Ca$_{2}$CoNiN$_{2}$ (calcium cobalt nickel nitride) in No. 47
functional: PBEsol
cell volume per atom: 14 Å^3/atom

CuInSe$_{2}$ (copper indium selenide) in No. 156
functional: optB88-vdW
cell volume per atom: 25 Å^3/atom
measured: CuInSe2 (I-42d): volume 24.30 Å³/atom (293 K, diffraction)

intermetallic MgZrIrIn in No. 216
functional: PBEsol
cell volume per atom: 18 Å^3/atom

BaO$_{6}$PbS in No. 149, cell parameters taken from RaPbSO$_{6}$
functional: PBEsol
minimum optical phonon frequency ω$_{min}$ at the Γ point (imaginary modes negative): 80.59 cm-1

BaRhPO6 in P312
functional: SevenNet-0+D3(BJ) (machine-learned potential)
minimum optical phonon frequency ω$_{min}$ at the Γ point (imaginary modes negative): 97.08 cm-1

Ti4GaSn in P-6m2, -3% biaxial strain in the (11-20) plane
functional: r2SCAN+SOC
DOS near E$_{F}$ (about ±0.2 eV): 0.886 states/eV per atom
total energy per atom referenced to zero strain: 25.20 meV/atom
mean in-plane stress σ$_{∥}$ (positive = tensile): -8.430 GPa

TiW2NbC4 in Pmm2
functional: optPBE-vdW
heat of formation: -0.4 eV/atom

AuFRaSe in No. 129
functional: HSE06
calculated minimum vertical band gap: 1.076 eV